Simulation summary

PBE run on TaWMo [P3m1], (11-20) face, 4.5 Å thick film finished: work function φ = 4.5 eV
r2SCAN run on AgIn, (100) film, about 7 Å thick (on the ordered crystal's own axes), with Al for the outermost In finished: work function φ = 4.5 eV
r2SCAN run on CoNiSi2 [Pmn21], (010) face, 15.4 Å thick film finished: work function φ = 5.0 eV
PBE run on MoCo3 [Pm-3m], (111) face, 8.2 Å thick film finished: work function φ = 5.1 eV
PBE+D3(BJ) run on aluminum nitride, neutral nitrogen vacancy defect in a sheet, 32 atoms per supercell finished: work function φ = 2.4 eV
PBEsol run on fcc copper, (111) face, 16.8 Å thick film finished: work function φ = 4.9 eV [experiment: work function 4.86 eV (single crystal, (111) face, photoelectric)]
LDA run on cobalt monophosphide, thin (100)-oriented layer, ~8 Å thick finished: work function φ = 5.3 eV
r2SCAN run on C54 titanium digermanide [Fddd], (100) face, 6.2 Å thick film finished: work function φ = 4.1 eV
r2SCAN+rVV10 run on MnNi2Si, thin (110)-oriented layer, ~8 Å thick, outermost Mn replaced by Fe finished: work function φ = 4.8 eV
r2SCAN run on TaNbP2 [Pmm2], (010) surface, 11.6 Å film finished: work function φ = 4.7 eV
PBEsol run on B20 ruthenium monosilicide, (001) face, 4.7 Å thick film finished: work function φ = 4.7 eV
PBE run on Hf2CN [C2/m], (010) face, 6.5 Å thick film finished: work function φ = 3.4 eV
PBEsol run on Zr2NC [R-3m], (11-20) surface, 6.5 Å film finished: work function φ = 3.3 eV
PBEsol run on Be2Mn [P63/mmc], (10-10) surface, 3.6 Å film finished: work function φ = 4.8 eV
PBE run on Pt3In5Ga [I-4m2], (100) surface, 9.1 Å film finished: work function φ = 4.3 eV
PBEsol run on C54-titanium disilicide, (001) face, 17.0 Å thick film finished: work function φ = 3.7 eV [experiment: TiSi2 (Fddd): work function 3.95 eV]
vdW-DF-cx run on PdAuSn8 [C222], (010) face, 5.8 Å thick film finished: work function φ = 4.1 eV
PBEsol run on cobalt disilicide, thin (110)-oriented layer, ~9 Å thick finished: work function φ = 4.9 eV
PBE run on diiron boride [I4/mcm], (101) face, 8.0 Å thick film finished: work function φ = 4.0 eV [experiment: Fe2B (I4/mcm): work function 3.3 eV]
PBEsol run on FeCoNi [I4mm], (100) face, 3.7 Å thick film finished: work function φ = 4.4 eV
PBEsol run on ordered Cs0.5Rb0.5, thin (010)-oriented layer, thickness ≈ 13 Å, indices referred to the ordered cell finished: work function φ = 2.2 eV
r2SCAN run on RuNiAl2 [P4/mmm], (110) face, 8.4 Å thick film finished: work function φ = 4.8 eV
RPBE run on TiWCr2C2 [P4mm], (110) face, 8.5 Å thick film (remark: doubtful) finished: work function φ = 4.4 eV
r2SCAN run on AgInSe2 [P4/nmm], (100) surface, 5.9 Å film finished: work function φ = 4.9 eV
PBEsol run on TaNb2N3 [P-6m2], (11-20) face, 5.9 Å thick film finished: work function φ = 4.2 eV
r2SCAN run on MnCo [P-6m2], (11-20) face, 6.1 Å thick film (remark: doubtful) finished: work function φ = 4.4 eV
PBEsol run on Nb [Im-3m], (110) surface, 9.2 Å film finished: work function φ = 4.6 eV [experiment: work function 4.63 eV ((110) face)]
PBEsol run on ruthenium [Fm-3m], (111) face, 10.9 Å thick film finished: work function φ = 5.1 eV [experiment: Ru (hcp, P63/mmc): work function 4.71 eV (298 K)]
PBEsol run on TiTa2 [P-3m1], (0001) face, 5.7 Å thick film finished: work function φ = 3.9 eV
LDA run on alpha-molybdenum disilicide, (001) face, 7.8 Å thick film finished: work function φ = 4.6 eV [experiment: MoSi2 (I4/mmm): work function 4.73 eV]
PBEsol run on CrTiHfN3 [I4mm], (110) surface, 6.5 Å film finished: work function φ = 2.9 eV
PBEsol run on B20 manganese monosilicide [P213], (001) face, 8.9 Å thick film finished: work function φ = 4.3 eV